DFT results

Within LDA (VWN), fluorite-type barium fluoride (pressurized to 7.5 GPa) (remark: doubtful) is found to have a directionally averaged hole effective mass (harmonic mean) of 2.955 m_e.
intermetallic NbMo<sub>2</sub> [#164] was studied in PET-OMAD-S (machine-learned potential), where its formation energy per atom equals -0.07 eV per atom.
ordered Ge<sub>0.5</sub>Si<sub>0.5</sub>C [#160] (ε<sub>biax</sub> = +1.6% in the (0001) plane) was studied in GGA-PBE, where its m<sub>e</sub>* equals 0.33 m_e.
magnesium oxide (MgO) (sheared by +3% between the [110] and [001] axes) was studied in PBE+D4, where its energy relative to the unstrained structure equals 4.064 meV/atom and its shearing stress equals 4.508 GPa.
Within MACE-MPA-0 (machine-learned potential), ordered Hf<sub>0.25</sub>Zr<sub>0.75</sub>N [#139] is found to have a G<sub>H</sub> of 126.4 GPa, an E<sub>VRH</sub> of 326.0 GPa, a C11 of 493.4 GPa, a C12 of 139.5 GPa, a C13 of 139.5 GPa and a C33 of 496.7 GPa.
intermetallic NiCuAl<sub>2</sub> [#123] was studied in GGA-PBE, where its average volume per atom equals 12.6 Å^3/atom.
Within GGA-PBE, zinc blende aluminum phosphide [#216] ((001) plane strained biaxially by +3%, remaining dimensions unchanged) is found to have a directionally averaged hole effective mass (harmonic mean) of 0.321 m_e, an energy relative to the unstrained structure of 20.59 meV/atom and a direction-averaged in-plane stress σ<sub>ip</sub> (positive for tension) of 4.949 GPa.
rock salt strontium telluride was studied in DFT-LDA, where its G<sub>H</sub> equals 23.77 GPa, its E<sub>VRH</sub> equals 59.39 GPa, its C11 equals 97.22 GPa, its C12 equals 10.55 GPa and its C44 equals 15.53 GPa.
Within GGA-PBEsol, lithium copper antimonide (Li<sub>2</sub>CuSb) [#216] (+2% axial strain along [111] at fixed cross-section) is found to have a m<sub>e</sub>* of 0.47 m_e.
A15 V3Ge [Pm-3n] was studied in GGA-PBEsol, where its B<sub>0</sub> equals 202 GPa. Experimentally, it has a bulk modulus of 168 GPa.
Within GGA-PBEsol, rock salt zirconium nitride is found to have an electron-phonon mass enhancement parameter λ of 0.692 and a mean free path l<sub>e</sub> of conduction electrons at room temperature of 6.076 nm. As measured, it has an electron–phonon coupling constant of 0.67.
Within rev-vdW-DF2, Hf2CN [R-3m] is found to have an average volume per atom of 11.9 Å^3/atom.
inverse perovskite CInTi<sub>3</sub> was studied in GGA-PBEsol, where its Voigt-Reuss-Hill Poisson ratio ν<sub>VRH</sub> equals 0.240, its isotropic aggregate V<sub>P</sub> equals 6.943 km s⁻¹, its transverse sound velocity v<sub>t</sub> of the polycrystalline aggregate equals 4.059 km s⁻¹ and its θ<sub>D</sub> from the mean sound velocity equals 545.7 K.
Within r²SCAN, D022 TaAl3 [I4/mmm] is found to have an average volume per atom of 15.6 Å^3/atom. Experiment gives it a volume of 15.75 Å³/atom (293 K, diffraction).
cadmium selenide (CdSe) [#36] was studied in GGA-PBEsol, where its unit-cell parameter a equals 4.310 angstrom, its b lattice parameter equals 7.458 angstrom, its lattice parameter c equals 7.031 angstrom, its mass density equals 5.624 g/cm³, its average distance from each atom to its closest neighbor equals 2.636 angstrom and its mean interatomic distance between selenium and its 4 nearest neighbouring atoms equals 2.638 angstrom. Measurements on CdSe (cadmoselite, P63mc) find a density of 5.6738 g/cm³ (X-ray density).
zinc blende ZnO (pressurized to 9 GPa) was studied in GGA-PBEsol, where its average volume per atom equals 11.2 Å^3/atom. In the lab, ZnO (P63mc) at ambient pressure shows a volume of 11.90 Å³/atom (298 K, diffraction).
ordered Nb<sub>0.5</sub>Ta<sub>0.5</sub>W [#123] was studied in GGA-PBE (remark: doubtful: it includes the strain energy of another functional's geometry), where its formation energy per atom equals -0.05 eV per atom.
LiGa [Fd-3m] was studied in GGA-PBEsol (remark: doubtful), where its electron-phonon mass enhancement parameter λ equals 0.297 and its mean free path l<sub>e</sub> of conduction electrons at room temperature equals 23.74 nm.
boron nitride (BN) [#187] was studied in rev-vdW-DF2, where its energy relative to wurtzite equals -16.46 meV/atom.
NiP<sub>4</sub>Si<sub>3</sub> [#121] (ε<sub>biax</sub> = -4.5% in the (001) plane) was studied in DFT-LDA, where its energy relative to the unstrained structure equals 42.98 meV/atom and its direction-averaged in-plane stress σ<sub>ip</sub> (positive for tension) equals -9.352 GPa.
Within GGA-PBEsol, ClF<sub>3</sub>Na<sub>4</sub> [#221] is found to have a G<sub>H</sub> of 23.21 GPa, an E<sub>VRH</sub> of 57.64 GPa, a highest Γ-point phonon frequency of the simulation cell of 374.2 cm⁻¹, a Voigt-Reuss-Hill Poisson ratio ν<sub>VRH</sub> of 0.242, an isotropic aggregate V<sub>P</sub> of 5.260 km s⁻¹ and a transverse sound velocity v<sub>t</sub> of the polycrystalline aggregate of 3.069 km s⁻¹.
TiMoCu2 [Pmmm] was studied in r²SCAN, where its average volume per atom equals 13.7 Å^3/atom.
HfGeO4 [I41md] was studied in PET-OMAD-S (machine-learned potential), where its average volume per atom equals 10.9 Å^3/atom. In experiments on HfGeO4 (I41/a), the volume is 10.34 Å³/atom (diffraction).
Within GGA-PBEsol, fluorite-type nickel disilicide is found to have a ρ(300 K) of 11.1 micro-ohm cm. When NiSi2 (Fm-3m) is measured, the resistivity is 50 μΩ cm (approximate value, silicide formed at 750 C).